DFT results

Ni6Al5In4 (space group R3) | DFT-PBE | ρ 6.616 g cm⁻³ | mean nearest-neighbour (NN) spacing 2.493 Å | unit cell dimension a 7.282 Å | c 15.52 Å | average distance d_avg from In to the 6 nearest atoms 2.667 Å | average distance d_avg from Al to the 6 nearest atoms 2.592 Å
tetragonal CsTiICl2 (space group P4/mmm) | DFT-PBEsol | ρ 4.302 g cm⁻³ | mean nearest-neighbour (NN) spacing 2.806 Å | unit cell dimension a 5.067 Å | c 5.692 Å | average distance d_avg from Cl to the 2 nearest atoms 2.533 Å | average distance d_avg from I to the 2 nearest atoms 2.846 Å
tetragonal hafnium tantalum tungsten carbide (Hf6TaWC8) (space group I4/mmm) | DFT-PBEsol | ρ 13.54 g cm⁻³ | mean nearest-neighbour (NN) spacing 2.234 Å | unit cell dimension a 4.551 Å | c 18.13 Å | average distance d_avg from Ta to the 6 nearest atoms 2.249 Å | average distance d_avg from W to the 6 nearest atoms 2.250 Å
orthorhombic Y3AgAu2Mg3 intermetallic (space group Amm2) | DFT-r2SCAN | ρ 6.850 g cm⁻³ | mean nearest-neighbour (NN) spacing 2.880 Å | unit cell dimension a 4.478 Å | b lattice parameter 12.23 Å | c 7.447 Å | average distance d_avg from Ag to the 6 nearest atoms 2.962 Å
monoclinic Pb6TeSe2S3 (space group C2/m) | DFT-PBEsol | ρ 8.080 g cm⁻³ | mean nearest-neighbour (NN) spacing 2.973 Å | unit cell dimension a 7.421 Å | b lattice parameter 12.87 Å | c 7.421 Å | angle β between the conventional lattice vectors a and c 109.6 degrees
AgGaSeS (space group I212121) | DFT-PBEsol | ρ 5.271 g cm⁻³ | mean nearest-neighbour (NN) spacing 2.390 Å | unit cell dimension a 5.693 Å | b lattice parameter 5.878 Å | c 10.87 Å | average distance d_avg from S to the 4 nearest atoms 2.408 Å
monoclinic Zn2Cd3S3Se2 (space group Cm) | DFT-PBE | ρ 4.814 g cm⁻³ | mean nearest-neighbour (NN) spacing 2.448 Å | unit cell dimension a 13.71 Å | b lattice parameter 4.113 Å | c 10.16 Å | angle β between the conventional lattice vectors a and c 119.6 degrees
tetragonal AlBAs2 (space group P-4m2) | DFT-PBE | ρ 4.202 g cm⁻³ | mean nearest-neighbour (NN) spacing 2.237 Å | average distance d_avg from B to the 4 nearest atoms 2.175 Å | average distance d_avg from Al to the 4 nearest atoms 2.423 Å
HgSbAsO6 (space group P312) | DFT-PBE | ρ 7.002 g cm⁻³ | mean nearest-neighbour (NN) spacing 1.956 Å | unit cell dimension a 5.166 Å | c 5.061 Å | average distance d_avg from As to the 6 nearest atoms 1.880 Å | average distance d_avg from Sb to the 6 nearest atoms 2.014 Å
monoclinic AlInB6N8 (space group Cm) | DFT-PBEsol | ρ 4.081 g cm⁻³ | mean nearest-neighbour (NN) spacing 1.550 Å | unit cell dimension a 9.011 Å | b lattice parameter 5.270 Å | c 5.503 Å | angle β between the conventional lattice vectors a and c 97.06 degrees
tetragonal ordered Zn0.5Cd0.5S (space group P-4m2) | DFT (LDA) | ρ 4.734 g cm⁻³ | mean nearest-neighbour (NN) spacing 2.358 Å | average distance d_avg from Zn to the 4 nearest atoms 2.315 Å | average distance d_avg from Cd to the 4 nearest atoms 2.486 Å
monoclinic Tl3AsSeS2 (space group Cm) | DFT-PBE | ρ 6.551 g cm⁻³ | mean nearest-neighbour (NN) spacing 2.629 Å | unit cell dimension a 7.291 Å | b lattice parameter 10.55 Å | c 6.153 Å | angle β between the conventional lattice vectors a and c 117.1 degrees
cubic Mn4Co3NiAl4Si4 (space group P-43m) | DFT-PBE | ρ 6.231 g cm⁻³ | mean nearest-neighbour (NN) spacing 2.428 Å | unit cell dimension a 5.646 Å | average distance d_avg from Co to the 8 nearest atoms 2.436 Å | average distance d_avg from Ni to the 8 nearest atoms 2.473 Å
monoclinic Zn2SnGeO6 (space group C2/m) | DFT-PBEsol | ρ 6.053 g cm⁻³ | mean nearest-neighbour (NN) spacing 1.915 Å | unit cell dimension a 11.54 Å | b lattice parameter 3.110 Å | c 6.606 Å | angle β between the conventional lattice vectors a and c 104.7 degrees
monoclinic BiAsSb2S6 (space group Cm) | r2SCAN+D3(BJ) | ρ 4.803 g cm⁻³ | mean nearest-neighbour (NN) spacing 2.455 Å | unit cell dimension a 14.42 Å | b lattice parameter 3.749 Å | c 9.255 Å | angle β between the conventional lattice vectors a and c 95.81 degrees
CuAu-ordered Al0.5Ga0.5As (space group P-4m2) | DFT-PBE | ρ 4.336 g cm⁻³ | mean nearest-neighbour (NN) spacing 2.482 Å | average distance d_avg from Al to the 4 nearest atoms 2.479 Å | average distance d_avg from Ga to the 4 nearest atoms 2.490 Å
rhombohedral praseodymium titanium aluminum oxide (Pr2TiAlO6) (space group R-3) | DFT-PBE | ρ 6.527 g cm⁻³ | mean nearest-neighbour (NN) spacing 2.031 Å | unit cell dimension a 5.483 Å | c 13.27 Å | average distance d_avg from Ti to the 6 nearest atoms 1.989 Å | average distance d_avg from Al to the 6 nearest atoms 1.911 Å
tetragonal sodium lithium cadmium bromide (Na4Li2CdBr8) (space group I4/mmm) | DFT-PBEsol | ρ 3.687 g cm⁻³ | mean nearest-neighbour (NN) spacing 2.835 Å | unit cell dimension a 8.172 Å | c 11.57 Å | average distance d_avg from Na to the 6 nearest atoms 2.892 Å | average distance d_avg from Li to the 6 nearest atoms 2.891 Å
AgIr3 (space group Pm-3m) | DFT-PBE | ρ 18.73 g cm⁻³ | mean nearest-neighbour (NN) spacing 2.779 Å | unit cell dimension a 3.930 Å | average distance d_avg from Ir to the 12 nearest atoms 2.779 Å | average distance d_avg from Ag to the 12 nearest atoms 2.779 Å
orthorhombic Ba2OI2 (space group Ibam) | DFT-PBE | ρ 4.780 g cm⁻³ | mean nearest-neighbour (NN) spacing 2.986 Å | unit cell dimension a 7.805 Å | b lattice parameter 14.03 Å | c 6.910 Å | average distance d_avg from Ba to the 2 nearest atoms 2.555 Å [experimental value: a = 7.492, b = 13.909, c = 6.747 Å (re-indexed published powder X-ray pattern, on the paper's own axes)]
monoclinic InB2Al3P6 (space group Cm) | DFT-PBEsol | ρ 3.142 g cm⁻³ | mean nearest-neighbour (NN) spacing 2.157 Å | unit cell dimension a 13.96 Å | b lattice parameter 3.623 Å | c 8.732 Å | angle β between the conventional lattice vectors a and c 105.3 degrees
rhombohedral manganese cobalt tin oxide (MnCoSn2O6) (space group R3) | DFT-PBE (remark: not the ground state) | ρ 6.222 g cm⁻³ | mean nearest-neighbour (NN) spacing 2.068 Å | unit cell dimension a 5.389 Å | c 14.24 Å | average distance d_avg from Mn to the 6 nearest atoms 2.225 Å | average distance d_avg from Co to the 6 nearest atoms 2.152 Å
monoclinic Bi4TeS3Se2 (space group P2/m) | PBE+D3(BJ) | ρ 7.290 g cm⁻³ | mean nearest-neighbour (NN) spacing 2.825 Å | unit cell dimension a 7.083 Å | b lattice parameter 4.116 Å | c 9.754 Å | angle β between the conventional lattice vectors a and c 102.7 degrees
monoclinic SnSi2O6 (space group C2) | DFT-PBE | ρ 3.357 g cm⁻³ | mean nearest-neighbour (NN) spacing 1.669 Å | unit cell dimension a 9.363 Å | b lattice parameter 4.964 Å | c 5.766 Å | angle β between the conventional lattice vectors a and c 90.74 degrees